DFT results

We ran scalar-relativistic MP2 on a free pair of neutral oxygen and molybdenum atoms (lowest electronic state found, relative to the separated-atom limit) (remark: not checked against measurements) and found that its interaction energy at a separation of 0.3 Å is 2659.8 eV, its interaction energy at a separation of 0.35 Å is 1804.5 eV, its interaction energy at a separation of 0.4 Å is 1269.9 eV, its interaction energy at a separation of 0.45 Å is 922.7 eV, its interaction energy at a separation of 0.5 Å is 685.7 eV and its interaction energy at a separation of 0.6 Å is 385.5 eV.

We ran r2SCAN+rVV10 on rev-vdW-DF2 geometries on an ordered monolayer of the thiol C12H23F3S (R-SH → RS* + ½ H2, R = 12,12,12-trifluorododecyl) on pristine (100) facet of Cu (packing density 3.94 molecules/nm², 1 per supercell) (remark: this kind of calculation missed its lab check; without the metal adatoms that real thiolates bind; such changes were mostly too negative) and found that its coating-induced work function change is -0.40 eV.

When the reaction S(surface) + 1/2 O2(g) → O(surface) + 1/2 S2(g) on monolayer MoS$_{2}$ with 8.6 S per nm² replaced by O (lateral cell area of 1.40 nm²) is calculated with r2SCAN+rVV10 (remark: not checked against measurements), the mean energy of reaction for building up this coverage from zero is -0.33 eV.

When an O atom (bonded to 4 In at 2.10 to 2.25 Å) in amorphous In-Zn oxide (In:Zn = 2:1) (defect-free, quenched sample 1) is calculated with LAK on r2SCAN geometries (remark: such values missed their lab check; a learned potential made the glass), the ¹⁷O quadrupolar coupling constant C_Q is 2.27 MHz.

When a Ni$_{i}$ center in GaN (ground-state configuration in each charge state) is calculated with HSE06 hybrid DFT (remark: not checked against measurements), the trace of the relaxation volume tensor for q = +2, E$_{F}$ at the VBM is 10.0 Å³, the Ω$_{rel}$ for q = +2 with E$_{F}$ at the conduction-band minimum is 22.2 Å³, the ∂E^f/∂ε$_{biax}$, (001) plane, tensile ε > 0, q = +2, E$_{F}$ = VBM is -281 meV/% and the dE_f/dε (uniaxial stress ∥ [100], tensile ε > 0, q = +2, E$_{F}$ = E$_{VBM}$) is -95 meV/%.

When 9R Li [R$\bar{3}$m, rhombohedral] is calculated with RPBE + Boltzmann transport with electron-phonon scattering (remark: the same calculation in r2SCAN missed its lab check on Hall coefficients for a constant mean free path), the low-field ordinary Hall constant at 295 K for a field applied along the a direction (positive if hole-like) is -1.35 ×10⁻¹⁰ m³/C, the 295 K low-field ordinary Hall coefficient (B along c, electrons negative, holes positive) is -1.17 ×10⁻¹⁰ m³/C, the direction-averaged ordinary low-field Hall coefficient R$_{H}$ at 295 K (negative for electrons) is -1.29 ×10⁻¹⁰ m³/C and the lattice-scattering-limited Hall mobility at 295 K based on averages over directions is 14 cm²/(V s).

When one He atom in HfAl$_{2}$O$_{5}$ in the amorphous state (at the migration bottleneck of one glass model, inside a ring with 2 Al, 3 Hf and 5 O members, centred 1.63 Å from the nearest atom before gas insertion, tightest contact 1.99 Å from guest He to host O) is calculated with r2SCAN+rVV10 (remark: a learned potential made the glass), the diffusion jump length λ is 3.0 angstrom, the largest net host-atom displacement for the hop across the barrier is 0.2 angstrom, the ΔE‡ for that one hop from the shallower to the deeper site (coarser settings) is 0.62 eV and the hopping barrier for that one jump from its deeper minimum, using coarser settings is 0.69 eV.

We ran PBE0-D3(BJ)//ωB97X-D3(BJ) on the gas-phase dissociative electron attachment e⁻ + GaH2Ph → GaH2⁻ + Ph (remark: not checked against measurements) and found that its thermochemical reaction threshold ΔE(0 K) is 2.47 eV.

We ran HSE06 hybrid DFT on Ga/Gd co-substituted wurtzite AlN with cation-site fractions of 8.33% Ga and 8.33% Gd (0 GPa, Al$_{40}$Ga$_{4}$Gd$_{4}$N$_{48}$ quasirandom supercell, single configuration) and found that its piezoelectrically stiffened longitudinal sound velocity along the c axis is 9.29 km s⁻¹.

When orthorhombic CaPtSi [Pnma, orthorhombic] (lattice parameters b < a < c) is calculated with r2SCAN meta-GGA, the cell parameter a is 7.147 angstrom, the b lattice parameter is 4.352 angstrom and the cell length c is 7.186 angstrom. Experiment gives CaPtSi (Pnma) a = 7.115, b = 4.336, c = 7.232 Å (single crystal, single-crystal diffraction, on the paper's own axes).

When an O atom (bonded to 2 Ga and 1 Zn; 3.62 Å from the defect) at an O vacancy holding two H (charge +2; as one H on metal and a hydroxyl; the missing O was bonded to 2 Ga and 1 Zn; nearest metals Ga at 1.9 Å, Ga at 2.0 Å, Zn at 2.9 Å, Ga at 3.3 Å and Ga at 3.3 Å) in a-In–Ga–Zn–O with cation ratio In:Ga:Zn = 1:3:2 is calculated with HSE06 on r2SCAN geometries (remark: such values missed their lab check; a learned potential made the glass), the ¹⁷O quadrupolar coupling constant C_Q is 6.12 MHz.

When the reaction Al(acac)(CH3)2* → Al(CH3)2* + acac* on Ru(0001) (acac: acetylacetonate) is calculated with harmonic transition-state theory on optB88-vdW//rev-vdW-DF2 (remark: the same calculation in rev-vdW-DF2 missed its lab check on barriers; a pose with a barely broken bond is lower; only an estimate, as no saddle converged; further bonds break past the saddle), the log10(k$_{f}$/s⁻¹) at 200 °C is 2.6, the log10(k$_{f}$/s⁻¹) at 300 °C is 4.7 and the log10(k$_{f}$/s⁻¹) at 400 °C is 6.2.

We ran scalar-relativistic PBE0 on a free pair of neutral cobalt and osmium atoms (lowest electronic state found, relative to the separated-atom limit) (remark: not checked against measurements) and found that its interaction energy at a separation of 0.35 Å is 7342.4 eV, its interaction energy at a separation of 0.4 Å is 4953.2 eV, its interaction energy at a separation of 0.45 Å is 3456.6 eV, its interaction energy at a separation of 0.5 Å is 2478.8 eV, its interaction energy at a separation of 0.6 Å is 1327.9 eV and its interaction energy at a separation of 0.7 Å is 718.2 eV.

We ran harmonic transition-state theory on RPBE//rev-vdW-DF2 on the conversion of Ta(NH)Br$_{4}$* + H* to Ta(NH)Br$_{3}$* + HBr* on the N termination of ε-TaN(10$\bar{1}$1) (remark: only an estimate, as no saddle converged) and found that its lg(k$_{f}$/s⁻¹) at 200 °C, site-normalised, unit coverages is -4.3, its lg(k$_{f}$/s⁻¹) at 300 °C, site-normalised, unit coverages is -1.3, its lg(k$_{f}$/s⁻¹) at 400 °C, site-normalised, unit coverages is 0.7 and its log10(k$_{rev}$/s⁻¹) at 300 °C, per site at unit coverages is 12.1.

When Ti(C$_{6}$H$_{6}$) on Al-terminated Al$_{3}$Ti(110) is calculated with optB88-vdW//rev-vdW-DF2 (remark: the same calculation in rev-vdW-DF2 missed its lab check), the formation energy relative to Ti(s), CH$_{4}$(g) and H$_{2}$(g) is 4.75 eV.

When the As_Si substitutional defect at the (110) twin boundary in MnP-type NiSi (X_Si substitutional at the GB, distance to GB plane 1.9 Å, one X atom per 0.68 nm²) is calculated with r2SCAN meta-GGA (remark: not checked against measurements), the segregation energy E$_{seg}$ (zero: solute substituting in bulk NiSi, negative: bound) is -0.01 eV.

We ran r2SCAN meta-GGA on Si-site S at the coincidence heterointerface of NiSi$_{2}$(111) and cubic (3C) SiC(111) with both surfaces terminated by Si (solute replacing Si, d = 0.8 Å from the interface plane, solute density 1/1.13 nm⁻², coincidence cell 9:13, twist 13.9°, ε(SiC) = 2.9%, 2.9%) (remark: not checked against measurements; an idealized interface, with no sites tried inside the SiC) and found that its segregation energy E$_{seg}$ (zero: solute substituting in bulk NiSi$_{2}$, negative: bound) is -1.33 eV.

We ran r2SCAN + transition-state theory on hydrogen interstitial defect in a-In-Zn-O, In/Zn = 1/3 (averaged across samples) (remark: a learned potential made the glass; the activation energy is too high, to judge by measurements) and found that its log10 of the effective defect diffusivity in cm²/s at 100 °C, Fermi level at the conduction band minimum, including trapping at charge -1 is -18.7, its log10 of the effective defect diffusivity in cm²/s at 200 °C, Fermi level at the conduction band minimum, including trapping at charge -1 is -15.0, its log10 of the effective defect diffusivity in cm²/s at 300 °C, Fermi level at the conduction band minimum, including trapping at charge -1 is -12.5 and its log10 of the effective defect diffusivity in cm²/s at 400 °C, Fermi level at the conduction band minimum, including trapping at charge -1 is -10.8.

When an N dangling bond (backed by two Si) near the interface of Si3N4 on Si(001) (4.1 Å into the amorphous Si3N4 from interface 2) is calculated with r2SCAN meta-GGA (remark: one site in one model; shallow levels aren't counted), the charge state stable for all Fermi levels in the Si band gap is -1 e.

When the aqueous conversion of [Mn(HPO4)(H2O)5] (octahedral, sextet, ligand bound by 1 phosphoryl O, protonated at phosphoryl O) to [Mn(HPO4)(H2O)4] (octahedral, sextet, ligand bound by 2 phosphoryl O, protonated at phosphoryl O) (balanced by liquid water; ligand, in any protonation state: phosphate) is calculated with PBE0-D3(BJ)/SMD//B3LYP-D4 with no outer waters (remark: not checked against measurements), the change in standard Gibbs free energy at 25 °C is 9.1 kJ mol⁻¹.

When the gas-phase dissociative electron attachment e⁻ + tBuNHNH2 → (CH3)2CNHNH2⁻ (as loosely held pieces) + CH3 (parent molecule: tert-butylhydrazine) is calculated with CCSD(T)//ωB97X-D3(BJ) (remark: not checked against measurements), the thermochemical reaction threshold ΔE(0 K) is 1.87 eV.

We ran transition-state theory on CCSD(T)//PBE0-D3(BJ) with Lindemann falloff on the gas-phase reaction Rh(acac)(cod) → Rh(CH3)(cod) + CH3C(O)CHCO (acac: acetylacetonate, cod: 1,5-cyclooctadiene) (remark: the same calculation in ωB97M-V missed its lab check on main-group rates; the saddle lies below the separated products; a bond opens before this saddle, over an unknown barrier) and found that its log10 of an upper bound on the rate constant in s⁻¹ at 300 °C, in 100 Pa of N$_{2}$ is -6.6.

We ran rev-vdW-DF2 on Pt substituting for one W atom in the first layer of the W(110) surface (remark: this method missed its lab check on pure metals) and found that its substitutional formation energy E$_{form}$ (Pt supplied by solid platinum, W removed to solid tungsten) is -0.82 eV and its E$_{seg}$ (vs. equivalent site 4.4 Å deep, negative when this site is preferred) is -1.67 eV.

When Rh(111) surface alloy with 25 at.% Co in the outermost layer is calculated with DFT (PBEsol) (remark: the program warned about an electronic state; the added element's arrangement is assumed), the work function is 5.21 eV.